Calculated properties

According to MACE-MPA-0 (machine-learned potential), YZnAsO in R-3m has a K_0 of 88 GPa.
At the HISS level, Ni2Co2RhNb in Imm2, no. 44 shows a magnetic moment of 0.98 μB/atom.
At the hybrid DFT (HSE06) level, ordered Hf0.75Ti0.25N in Pmmm, no. 47 shows a calculated electronic band gap of 0.00 eV.
According to DFT-PBEsol, WSc2N4 in Fddd, no. 70 has a K_0 of 152 GPa.
According to DFT (r2SCAN), ZnLi2GeS4 in I-42m, no. 121 (at the lattice parameters of Li2ZnGeSe4) has a lowest Γ-point phonon frequency excluding acoustic modes (imaginary reported as negative) of 106.5 1/cm, a one-third of the trace of the high-frequency dielectric tensor of 4.478, a directionally averaged long-wavelength refractive index of 2.116 and an extraordinary minus ordinary refractive index of -0.180.
At the MACE-MPA-0 (machine-learned potential) level, Mg4SO3 in Amm2, no. 38 shows an atomic volume of 15.1 Å³/atom.
At the DFT (LDA) level, MoTa2Ti in Immm, no. 71 shows an electronic DOS in a window of about ±0.4 eV centered on the Fermi energy of 1.173 states/eV per atom.
According to DFT (r2SCAN), AuPdCa2 in Immm, no. 71 has a calculated electronic band gap of 0.00 eV.
According to optB88-vdW, WLuSr2O6 in C2/m, no. 12 has an atomic volume of 13.8 Å³/atom.
According to DFT-PBEsol, Cu4ZnGe2 in P4/mmm (remark: without LO-TO splitting) has a top zone-centre optical mode of 253 1/cm.
According to DFT (r2SCAN), ordered Ga1.5Al1.5BAs4 in R3m, no. 160 has a ΔE_f of -0.28 eV per atom.
At the DFT-PBEsol level, SnAuAs in R3m, no. 160 (remark: doubtful) shows an electron effective mass of 0.07 m_e.
According to SevenNet-l3i5 (machine-learned potential), Zn2BeCdO4 in I-42m, no. 121 has a polycrystalline shear modulus in the Voigt-Reuss-Hill approximation of 46.94 GPa, an isotropic Young's modulus in the Voigt–Reuss–Hill (VRH) scheme of 126.2 GPa, an elastic constant C11 of 199.3 GPa, an elastic constant C12 of 124.7 GPa, an elastic constant C13 of 119.2 GPa and an elastic constant C33 of 135.8 GPa.
According to DFT-PBEsol, K2H2SSe in Pm, no. 6 has a m_h* (harmonic average over directions) of 0.862 m_e, a polycrystalline shear modulus in the Voigt-Reuss-Hill approximation of 4.90 GPa, an isotropic Young's modulus in the Voigt–Reuss–Hill (VRH) scheme of 13.23 GPa, a Hill-averaged Poisson ratio of 0.349 and a polycrystalline longitudinal sound velocity of 3.070 km s⁻¹.
At the r²SCAN+D3(BJ) level, Nb2TiBaO8 in P-3m1, no. 164 (under uniaxial strain of +3% in the [11-20] direction) shows a one-third of the trace of the high-frequency dielectric tensor of 3.875 and a directionally averaged long-wavelength refractive index of 1.969.
At the PET-MAD-S 1.6 (machine-learned potential) level, Cu2LaSrSb2 in P-3m1, no. 164 shows a lowest Γ-point phonon frequency excluding acoustic modes (imaginary reported as negative) of 74.03 1/cm.
At the PET-MAD-S 1.6 (machine-learned potential) level, ordered Cd0.8Zn0.2S0.2Te0.8 in R3m, no. 160 (biaxially strained by -1.5% in the (11-20) plane) (remark: without LO-TO splitting) shows a top zone-centre optical mode of 274 1/cm.
At the Stillinger-Weber (force field) level, HgCd2Se3 in Cc, no. 9 (biaxially strained by -1.5% in the (001) plane) shows a lowest Γ-point phonon frequency excluding acoustic modes (imaginary reported as negative) of 60.48 1/cm.
According to hybrid DFT (HSE06), HgCa2F6 in Immm, no. 71 (biaxially strained by +2.4% in the (001) plane) has a calculated electronic band gap of 5.11 eV.
At the hybrid DFT (HSE06) level, cobalt monoboride in P63/mmc, no. 194 shows an atomic volume of 7.8 Å³/atom. Measurements on CoB (Pnma) find a volume of 7.86 Å³/atom (diffraction).
According to hybrid DFT (HSE06), Nb3Zr3N4 in R32, no. 155 has a calculated electronic band gap of 0.00 eV.
At the DFT-PBEsol level, RbCsGeBr4 in I4mm, no. 107 (biaxially strained by +1% in the (110) plane) shows an E_strained − E_unstrained of 0.651 meV per atom and a half-trace of the in-plane stress tensor (compression negative) of 0.280 GPa.
At the LMBJ level, ZnCd3Te4 in R3m shows an electron effective mass of 0.15 m_e.
At the optB88-vdW level, RuAl3 in Pm-3n shows an atomic volume of 15.0 Å³/atom.